| Crystal | Symmetry | System | Method | Remark | Result | experiment |
|---|---|---|---|---|---|---|
| HfVGe (hafnium vanadium germanide) | - | film with its surfaces parallel to the (001) planes, ≈7-Å-thick layer, indices in the ordered crystal's lattice basis | GGA-PBEsol | - | density of states within about 0.2 eV of the Fermi energy 0.734 states/eV per atom | - |
| quartz-type germanium oxide | - | (0001) face, 9.4 Å thick layer | DFT-LDA | - | surface energy σ 1.2 J/m^2 | - |
| Ge2SiN4 | Cc | - | HSE06@PBE | - | calculated maximum bandgap in the neighbourhood of the Fermi energy 4.122 eV; calculated HOMO-LUMO energy gap ΔE_HL 4.122 eV | - |
| β-AlGaO3 | - | (001) face, 22.0 Å thick layer | HSE06@PBE | - | calculated smallest direct gap 3.592 eV | AlGaO3 (alloy, R-3c): band gap = 6.45 eV (film, XPS energy-loss onset) |
| Si3C2Ge | Imm2 | N(C), 10% N doping | PBE+D3(BJ) | - | density of states within about 0.4 eV of the Fermi energy 0.095 states/eV per atom | - |
| Cu | Fm-3m | (111) surface, 6.2 Å film | GGA-PBEsol | - | surface energy σ 1.6 J/m^2 | Cu (Fm-3m): mean surface energy = 1.65 J/m² (solid-vapour) |
| Cu-Pt-Ni compound Cu6PtNi | P-6m2 | - | EAM (force field) | - | bulk modulus B 143 GPa | - |
| Ba2Si3Ge | Imm2 | (010) face, 9.4 Å thick layer | PET-OMAD-S (machine-learned potential) | - | surface energy σ 0.7 J/m^2 | - |
| LiCl (lithium chloride) | - | film with its surfaces parallel to the (110) planes, ca. 7 Å thick, outermost lithium exchanged for silver | GGA-PBE | - | calculated smallest direct gap 2.402 eV | - |
| wurtzite cadmium(II) selenide | - | (10-10) face, 11.2 Å thick layer | PBE+D4 | - | CBM depth below vacuum 4.5 eV | CdSe (hexagonal, P63mc): electron affinity = 4.95 eV |
| β-tritin tetranitride | P6_3/m | (0001) face, 5.2 Å thick layer | PET-OMAD-S (machine-learned potential) | - | surface energy σ 1.7 J/m^2 | - |
| YGaAl2N4 (yttrium gallium aluminum nitride) | C2/m | (010) face, 6.1 Å thick layer | HSE | doubtful: the cells may differ in a second way, such as a distortion that only some of them made, so their differences needn't come from the stated change | E_vac − E_VBM 4.4 eV | - |
| CdSnO3 (cadmium metastannate) | R32 | Bi(Sn), sublattice concentration 1/6 | GGA-PBEsol | - | energy of substitution 2.1 eV | - |
| GaAlIn3Sc3N8 | Cm | - | DFT-LDA | - | electron effective mass 0.44 m_0 | - |
| Sn2S3Se | R-3m | - | HSE | - | calculated maximum bandgap in the neighbourhood of the Fermi energy 1.464 eV; calculated HOMO-LUMO energy gap ΔE_HL 1.464 eV | - |
| ZrN (zirconium(III) nitride) | P6_3/mmc | - | GGA-PBEsol | - | E_form -1.9 eV per atom | ZrN (Fm-3m): formation enthalpy = -87 kcal/mol (298 K) |
| W3Nb5Se8S8 | P1 | - | PBE+D3(BJ) | - | average distance between Nb and its 6 nearest neighbours 2.520 Å | - |
| RbKCu2O4 | Amm2 | (010) surface, 9.4 Å film | GGA-PBEsol | - | ⟨d_NN⟩ 2.023 Å; distance between the top and bottom atomic planes of the slab 7.324 Å; shortest interatomic distance 1.817 Å | - |
| Hf3WSi8 (hafnium tungsten silicide) | Amm2 | Ta(Hf) (site 2 of 2), sublattice concentration 1/12 | DFT-LDA | doubtful: the cells may differ in a second way, such as a distortion that only some of them made, so their differences needn't come from the stated change | density of states within about 0.4 eV of the Fermi energy 0.378 states/eV per atom | - |
| Mg4S3Te | P3m1 | Sb substituting for Te, 1 in 4 | DFT-LDA | doubtful: the moment doesn't fit the electron count, so bands are partly filled on this k-mesh | net magnetic moment of the simulation cell (spin only) 0.556 μB; largest single-site spin moment (m_max) 0.274 μB | - |
| Fe2As (diiron arsenide) | P4/nmm | (001) face, 17.3 Å thick layer | r²SCAN | - | net magnetization 1.7 μ_B/atom | - |
| AlBP2 | P-4m2 | - | revPBE+D3 | - | modulus of rigidity (Hill average) 78.33 GPa; Hill-averaged Young's modulus 190.9 GPa; Hill-averaged Poisson ratio 0.219; isotropic aggregate V_P 9.126 km/s; transverse sound velocity v_t of the polycrystalline aggregate 5.476 km/s; Debye temperature from elastic constants 718.0 K | - |
| Hf-Co compound HfCo2 | Fd-3m | V(Co)^0, calculated in a cell of 24 atoms | GGA-PBEsol | - | average outward relaxation of the first-neighbor shell around the defect -0.021 Å; greatest distance moved by any host atom 0.024 Å | - |
| RuNiAl2 | P4/mmm | (110) surface, 6.3 Å film | MACE-MPA-0 (machine-learned potential) | - | surface energy σ 1.9 J/m^2 | - |
| Fe6AlAsN2 | I-42m | - | HSEsol | - | largest single-site spin moment (m_max) 2.556 μB | - |
| SnSiO4 | Cmmm | (010) face, 13.0 Å thick layer | HSE06@PBE | - | CBM depth below vacuum 5.6 eV | - |
| SnGe2SeTe2 | P3m1 | (11-20) surface, 8.4 Å film | HSE06@PBE | - | calculated E_gap 0.9 eV | - |
| Ge2SeS | Pmc2_1 | two-dimensional crystal, 2 layers thick | HSE06@PBE | doubtful | E_vac − E_VBM 4.9 eV | Ge2SeS (alloy, Pnma): ionisation energy = 5.6 eV (XPS) |
| TiSnSe4 (titanium tin selenide) | P2/m | - | PBE+D3(BJ) | - | density of states within about 0.4 eV of the Fermi energy 0.351 states/eV per atom | - |
| GaP (gallium monophosphide) | - | film with its surfaces parallel to the (110) planes, ca. 10 Å thick, outermost phosphorus exchanged for arsenic | PBE+D3(BJ) | - | CBM depth below vacuum 4.0 eV | - |
| tetragonal zirconium oxide | - | (100) face, 7.2 Å thick layer | HSE06@PBE | - | calculated E_gap 5.4 eV | bulk ZrO2 (tetragonal, P42/nmc): band gap = 5.8 eV |
| In (indium metal) | - | film with its surfaces parallel to the (100) planes, ca. 8 Å thick, outermost indium exchanged for tin | GGA-PBE | - | electron work function 4.0 eV | - |